First-principles data

We ran DFT-r2SCAN on AgAuSn2 (P-3m1, No. 164) and found that its bulk modulus B is 72 GPa.
We ran SCAN on GeSi3 (P3m1, No. 156) (under uniaxial strain of -1.5% in the [0001] direction, other dimensions fixed) and found that its orientationally averaged effective hole mass (harmonic average) is 0.219 m_e, its energy relative to the unstrained structure is 3.311 meV atom⁻¹ and its uniaxial stress (tension positive) is -3.381 GPa.
When MgAl2O4 spinel (uniaxially strained by -3% along [001]) is calculated with DFT-PBEsol, the theoretical min. direct gap is 5.285 eV.
When rock salt CaSe (Fm-3m, No. 225) ((001)-plane biaxial strain: +2.4%) is calculated with DFT-PBEsol, the vL (polycrystal) is 4.790 km/s, the isotropic aggregate VS is 2.906 km/s and the Debye temperature derived from elastic moduli is 321.8 K.
When hexagonal NiSb is calculated with DFT-r2SCAN, the room-temperature resistivity is 8.4 μΩ·cm.
When cubic Li3Bi is calculated with PET-OMAD-S (machine-learned potential), the arithmetic mean of the Voigt and Reuss shear moduli is 19.14 GPa, the isotropic Young's modulus in the Voigt–Reuss–Hill (VRH) scheme is 46.67 GPa, the C11 is 36.46 GPa, the C12 is 23.28 GPa, the C44 is 37.66 GPa and the Hill-averaged Poisson ratio is 0.219.
We ran PET-OMAD-S (machine-learned potential) on Sc6InSnC2 (Fm-3m) and found that its isotropic aggregate VS is 4.216 km/s and its Debye temperature derived from elastic moduli is 526.0 K.
We ran EAM (force field) on WAl5 (P6322, No. 182) and found that its volume is 16.9 A^3/atom.
When WTiC (Cmmm, No. 65) (constrained to the HfTiC lattice) is calculated with DFT-PBEsol, the average DOS within approximately ±0.2 eV of the Fermi level is 0.593 states/eV per atom, the unscreened plasma energy averaged over polarisation directions is 3.665 eV and the direction-averaged ρλ is 14.91 10⁻¹⁶ Ω m².
We ran PET-OMAD-S+D3(BJ) (machine-learned potential) on iodargyrite (AgI) and found that its volume is 32.3 A^3/atom. Experimentally, it has a volume of 34.03 Å³/atom (diffraction).
We ran DFT-r2SCAN on rock salt YSb (Fm-3m, No. 225) and found that its theoretical VBM–CBM gap is 0.00 eV.
When zinc blende AlP (F-43m, No. 216) ((110) in-plane biaxial strain of +1.6%, no out-of-plane cell relaxation) is calculated with GW (G₀W₀@LDA), the theoretical min. direct gap is 3.603 eV. Measurements on unstrained AlP (F-43m) find a smallest direct gap of 3.6 eV (298 K, at zone centre).
We ran DFT-PBEsol on B3PN2 (Imm2, No. 44) and found that its arithmetic mean of the Voigt and Reuss shear moduli is 251.4 GPa, its isotropic Young's modulus in the Voigt–Reuss–Hill (VRH) scheme is 576.7 GPa, its highest phonon frequency at q = 0 for the cell used in the calculation is 992.4 cm⁻¹, its energy of mixing ΔE_mix (reference states: BP and BN, both in space group F-43m) is 441.8 meV atom⁻¹, its Hill-averaged Poisson ratio is 0.147 and its HV (empirical estimate) is 37.97 GPa.
When Na2LiCo3O6 (C2/m, No. 12) is calculated with DFT-PBEsol, the formation energy per atom is -1.44 eV/atom.
When thortveitite-type In2Si2O7 is calculated with DFT-PBEsol, the Debye temperature derived from elastic moduli is 518.7 K.
When rock salt LaTe (Fm-3m, No. 225) is calculated with DFT (LDA), the average DOS within approximately ±0.2 eV of the Fermi level is 0.675 states/eV per atom, the mean Fermi speed is 6.539 10⁵ m/s, the arithmetic mean of the Voigt and Reuss shear moduli is 24.47 GPa, the isotropic Young's modulus in the Voigt–Reuss–Hill (VRH) scheme is 65.36 GPa, the C11 is 172.6 GPa and the C12 is 13.17 GPa.
We ran MACE-MPA-0 (machine-learned potential) on TaNbMo2 (Fm-3m, No. 225) and found that its vL (polycrystal) is 5.637 km/s, its isotropic aggregate VS is 2.566 km/s and its Debye temperature derived from elastic moduli is 335.4 K.
When cubic BAs ((111)-plane biaxial strain: -2.4%) is calculated with DFT-PBE, the theoretical min. direct gap is 2.884 eV. When unstrained BAs (zinc blende, F-43m) is measured, the smallest direct gap is 4.12 eV (300 K, spectroscopic ellipsometry).
We ran DFT-r2SCAN on C15 ZrZn2 (Fd-3m) (-3% uniaxial strain along [001]) (remark: doubtful: the k-mesh, or the interpolation on it, may be too coarse) and found that its electron-phonon mass enhancement parameter λ is 0.952.
When TiSiC2 (P-4m2, No. 115) ((110)-plane biaxial strain: -2%) is calculated with BLYP, the volume is 12.0 A^3/atom.
We ran DFT-PBEsol on AlNbC2 (P3m1) and found that its Debye temperature derived from elastic moduli is 551.6 K.
We ran DFT-PBE on D022 TiAl3 (uniaxially strained by -1% along [110]) and found that its average DOS within approximately ±0.2 eV of the Fermi level is 0.432 states/eV per atom, its mean Fermi speed is 4.659 10⁵ m/s, its energy relative to the unstrained structure is 1.489 meV atom⁻¹ and its uniaxial stress (tension positive) is -2.675 GPa.
When antiperovskite Sc3InB (Pm-3m) is calculated with DFT-PBEsol, the average DOS within approximately ±0.2 eV of the Fermi level is 0.955 states/eV per atom, the arithmetic mean of the Voigt and Reuss shear moduli is 57.07 GPa, the isotropic Young's modulus in the Voigt–Reuss–Hill (VRH) scheme is 139.1 GPa, the C11 is 168.3 GPa, the C12 is 39.62 GPa and the C44 is 52.69 GPa.
We ran GW (G₀W₀@PBE) on tetragonal GeO2 ((001)-plane biaxial strain: -3.6%) and found that its theoretical min. direct gap is 4.168 eV. In the lab, unstrained GeO2 (rutile, P42/mnm) shows an optical gap of 5.35 eV (direct-allowed transition).
We ran SevenNet-l3i5 (machine-learned potential) on HfZrCN (P3m1, No. 156) and found that its C44 is 99.09 GPa, its Hill-averaged Poisson ratio is 0.283, its vL (polycrystal) is 6.388 km/s, its isotropic aggregate VS is 3.514 km/s and its Debye temperature derived from elastic moduli is 501.1 K.
When rutile MgF2 (under 2 GPa) is calculated with DFT-PBEsol, the average electron effective mass is 0.52 m_e.
When MgZn3O4 (P-43m) is calculated with DFT-PBEsol, the orientationally averaged effective hole mass (harmonic average) is 0.610 m_e, the arithmetic mean of the Voigt and Reuss shear moduli is 40.30 GPa, the isotropic Young's modulus in the Voigt–Reuss–Hill (VRH) scheme is 110.3 GPa, the C11 is 164.7 GPa and the C12 is 126.5 GPa.
When phi-AgIn2 (I4/mcm) is calculated with DFT (LDA), the volume is 21.0 A^3/atom. As measured, it has a volume of 22.17 Å³/atom (diffraction).
We ran PET-OMAD-S (machine-learned potential) on AgNi2Sn (Fm-3m, No. 225) (remark: without LO-TO splitting) and found that its maximum zone-center phonon frequency (no LO-TO splitting) is 212 cm⁻¹.
When BeMoO4 (F-43m) is calculated with PBE0@PBE, the theoretical min. direct gap is 6.766 eV.
We ran EAM (force field) on W2Mo (I4/mmm, No. 139) and found that its volume is 15.9 A^3/atom.
We ran HSE06@PBE on MgZnO2 (P3m1) (+4.5% uniaxial strain along [0001]) and found that its theoretical VBM–CBM gap is 3.44 eV. Experiment gives Mg0.5Zn0.5O (alloy) a band gap of 4.5 eV (film).